At the HSE12s+SOC level, PdPbF6 in R-3 (-1% biaxial strain in the (0001) plane) (remark: doubtful: it relaxed to a cell whose proportions differ from the given one's by over 8%) shows a computed band gap E_g of 3.60 eV.

According to HSE12, AlBN2 in Cm (at 1.5 GPa) has a computed band gap E_g of 4.60 eV.

According to DD-RSH-CAM, CuTaO3 in R-3c has a computed band gap E_g of 3.18 eV. As measured, it has a band gap of 2.23 eV (powder, diffuse reflectance).

According to r²SCAN, K3La3S3Te2Se in Cm has a computed band gap E_g of 2.30 eV.

According to HSE03, Ag4Zn2Al in Cmmm, no. 65 has a computed band gap E_g of 0.00 eV.

According to r²SCAN, Hf3ZrSe8 in C2/m, no. 12 has a computed band gap E_g of 0.34 eV.

According to optB86b-vdW, Sc2SbP in P63/mmc has a computed band gap E_g of 0.00 eV.

At the LDA level, TaMoSe2Te2 in P3m1, no. 156 (+0.8% biaxial strain in the (0001) plane) shows a computed band gap E_g of 0.00 eV.

According to GGA-PBEsol, RaSrO2 in R-3m, no. 166 has a computed band gap E_g of 2.35 eV.

According to LDA, KRbLaBiSe4 in P2/m, no. 10 has a computed band gap E_g of 1.59 eV.

At the HSE level, SrZrP2O8 in C2/m shows a computed band gap E_g of 5.94 eV.

At the GGA-PBEsol level, Sr2MnZnO2Te2 in Cm, no. 8 shows a computed band gap E_g of 0.96 eV.